Computed values

Formula & Symmetry & Case & Theory & Remark & Result & experimental value \\
\hline
CdCuGe2O6 & R3 & - & DFT (PBE) & - & volume 11.0 Å³ per atom & - \\
Pd2Pt2GeSi3 & Pm & - & DFT (PBEsol) & - & volume 15.1 Å³ per atom & - \\
pyrite-type TiO2 & Pa-3 & at 8 GPa & optB88-vdW & - & hole effective mass (harmonic mean over directions) 0.750 m₀ & TiO2 (anatase, I41/amd) at ambient pressure: hole mass 0.8 m_e (298 K) \\
Sn2GePb5 & P3m1 & - & DFT (PBEsol) & - & crystallographic density Dx 7.530 g/cc; ⟨dNN⟩ 2.848 Å; cell length a 4.707 Å; unit-cell edge length c 30.95 Å; mean bond length between the Pb site and its 4 nearest neighbours 2.910 Å & - \\
CuPbO2 & P4/mmm & - & DFT (PBEsol) & - & density of states within about 0.2 eV of the Fermi energy 0.329 states/eV per atom; average Fermi velocity 4.777 10⁵ m/s & - \\
Ga6P3AsSb2 & Pm & - & DFT (PBEsol) & - & formation energy -0.24 eV atom⁻¹ & - \\
NbTaLi2O6 & R3 & - & PET-OMAD-S (machine-learned potential) & - & volume 10.5 Å³ per atom & - \\
WNbO5 & I4mm & - & PET-OMAD-S (machine-learned potential) & without LO-TO splitting & highest phonon wavenumber at q = 0 (without LO–TO splitting) 965 cm^-1 & - \\
NiPtFeMn & P4mm & - & r2SCAN+rVV10 & - & density of states within about 0.2 eV of the Fermi energy 0.566 states/eV per atom; average Fermi velocity 4.867 10⁵ m/s; electron spin polarization in an energy window around EF -47.52 %; highest spin magnetic moment among all atomic sites 3.741 μ_B & - \\
Sn3C2Ge & P3m1 & at a pressure of 6 GPa & DFT (PBE) & - & density of states within about 0.4 eV of the Fermi energy 0.190 states/eV per atom & - \\
PtGe4 & Ccce & - & PET-MAD-S 1.6 (machine-learned potential) & - & formation energy -0.05 eV atom⁻¹ & - \\
Al3Co & P4/mmm & +0.8% (001) biaxial strain & PET-OMat-S (machine-learned potential) & - & strain energy 1.647 meV/atom; mean in-plane stress (negative in compression) 2.326 GPa & - \\
ZrCdN2 & R-3m & - & revTPSS & - & volume 12.9 Å³ per atom & - \\
Ga4TeSe3 & P3m1 & +1.6% (0001) biaxial strain & HSE06@PBE & - & computed band gap 0.67 eV & - \\
Pt3Fe & P4/mmm & +0.75% (001) biaxial strain & DFT (PBEsol) & - & magnetization M 0.00 μ_B/atom & unstrained Pt3Fe (disordered fcc, Fm-3m): saturation moment per atom 1 μB (disordered by cold working, low temperature) \\
Al2Zr4CO & P-3m1 & - & MACE-MPA-0 (machine-learned potential) & - & volume 16.8 Å³ per atom & - \\
MoWO6 & P4mm & - & SevenNet-l3i5 (machine-learned potential) & without LO-TO splitting & highest phonon wavenumber at q = 0 (without LO–TO splitting) 979 cm^-1 & - \\
BiAg2SbO6 & R3 & - & MACE-MPA-0 (machine-learned potential) & doubtful: it relaxed to a cell whose proportions differ from the given one's by over 8% & formation energy -0.96 eV atom⁻¹ & - \\
rock-salt cadmium telluride & Fm-3m & - & DFT (r2SCAN) & - & density of states within about 0.2 eV of the Fermi energy 0.335 states/eV per atom; average Fermi velocity 5.282 10⁵ m/s & - \\
Ga9FeCa & P6_3/mmc & - & DFT (PBE) & - & magnetization M 0.00 μ_B/atom & - \\
TaNSe & P21/c & +1.6% uniaxial strain along [010] & PET-MAD-S 1.6 (machine-learned potential) & - & volume 14.7 Å³ per atom & - \\
CoCdF4 & Cmmm & ferromagnetic configuration & DFT (PBEsol) & - & formation energy -1.86 eV atom⁻¹ & - \\
demicheleite-(Br) (BiSBr) & Pnma & +2.4% uniaxial strain along [001], other dimensions held & PBE+D3(BJ) & - & ⟨dNN⟩ 2.769 Å; shortest Br–X distance (X in the first shell) 3.050 Å; longest Br bond length in the first coordination shell 3.050 Å & - \\
ReSnSe4 & P-6m2 & shear strain of +2.4% between the [11-20] and [1-100] directions & rev-vdW-DF2 & - & ⟨dNN⟩ 2.643 Å; shortest Re–X distance (X in the first shell) 2.559 Å; longest Re bond length in the first coordination shell 2.574 Å & - \\
Co3Pt2Cu3Al8 & Pmm2 & +2.4% biaxial strain in the (001) plane & DFT (LDA) & doubtful: the run may have ended in a false, metastable or unconverged electronic or spin state & electron spin polarization in an energy window around EF -0.27 %; highest spin magnetic moment among all atomic sites 0.124 μ_B & - \\
BiSbSTe2 & - & atomically thin sheet, biaxially strained in plane by +1% & hybrid DFT (HSE06) & doubtful: the step to a band edge, which was taken from another method's bands, may not hold here & valence band maximum below the vacuum level 5.64 eV & - \\
Al3SbAs2 & P3m1 & -1.5% (0001) biaxial strain & DFT (LDA) & - & hole effective mass (harmonic mean over directions) 0.242 m₀; strain energy 5.132 meV/atom; mean in-plane stress (negative in compression) -2.319 GPa & - \\
AlGaCu2O4 & P-3m1 & - & DFT (PBEsol) & - & formation energy -1.77 eV atom⁻¹ & - \\
rock-salt indium(III) nitride & Fm-3m & at a pressure of 3 GPa & DFT (PBE) & - & volume 13.0 Å³ per atom & InN (P63mc) at ambient pressure: volume 15.39 Å³/atom (diffraction) \\
AlNbTi2C2 & P3m1 & at a pressure of 6 GPa & DFT (PBEsol) & - & density of states within about 0.4 eV of the Fermi energy 0.323 states/eV per atom & - \\
Pb4S2SeTe & Cmmm & uniaxial [010] strain of -1% & DFT (PBEsol) & - & volume 28.1 Å³ per atom & - \\
Ag5FBr4 & I4/mmm & at a pressure of 1.5 GPa & GFN1-xTB (tight binding) & - & volume 23.9 Å³ per atom & - \\